Computed values

TiSe2Cl2 [P-1] | rVV10 | computed smallest direct gap: 0.720 eV
MgCd3S2Se2 [R3m], at 4.5 GPa | DFT-HSE06 | computed smallest direct gap: 1.950 eV
cassiterite (tin(IV) oxide), under biaxial strain of -0.75% in the (100) plane | DFT-HSE06 | computed smallest direct gap: 3.021 eV | strain-induced change in total energy: 1.283 meV per atom | mean in-plane normal stress in the tension-positive convention: -2.288 GPa [measured: unstrained SnO2 (P42/mnm): band gap 3.6 eV (bulk)]
RbO2Cl [Cmcm], (001) biaxial strain, ε_∥ = +1%, ε_⊥ = 0 | DFT-r2SCAN | computed smallest direct gap: 3.406 eV
RuAsSe [P21/c] | DFT-r2SCAN | computed smallest direct gap: 1.057 eV
sodium zinc arsenate [I-4] | DFT-HSE06 | computed smallest direct gap: 5.275 eV
ordered Cd0.6Zn0.4S0.2Te0.8 [Cm], (010) biaxial strain, ε_∥ = -3.6%, ε_⊥ = 0 | HISS | computed smallest direct gap: 2.305 eV | strain-induced change in total energy: 30.37 meV per atom | mean in-plane normal stress in the tension-positive convention: -4.842 GPa
Mg4SiGeO8 [F-43m] | RS-DDH | computed smallest direct gap: 7.434 eV
zircon-type hafnium(IV) silicate | DFT-HSE06 | computed smallest direct gap: 7.561 eV
ordered Cd0.5Hg0.5Se0.5Te0.5 [R3m], under biaxial strain of +3% in the (0001) plane | HSE12 | computed smallest direct gap: 0.500 eV | strain-induced change in total energy: 14.30 meV per atom | mean in-plane normal stress in the tension-positive convention: 2.336 GPa
Al3Hg3Sb3SO2 [Cm] | DFT-HSE06 | computed smallest direct gap: 1.109 eV
B4CO4 [I-4], under 5 GPa | DFT (LDA) | computed smallest direct gap: 5.632 eV
HgBe3S3Se [R3m], +2% uniaxial strain along [11-20] | DFT-HSE06 | computed smallest direct gap: 2.267 eV
ditantalum pentoxide [Cmmm], under 3 GPa | B3PW91 | computed smallest direct gap: 4.485 eV [measured: Ta2O5 (Amm2) at ambient pressure: band gap 4.0 eV (powder, diffuse reflectance)]
TiCaN2 [P4/nmm] | DSH | computed smallest direct gap: 2.474 eV
γ-gallium monoselenide [R3m] | rVV10 | computed smallest direct gap: 0.306 eV [measured: band gap 2.1 eV (Photoluminescence)]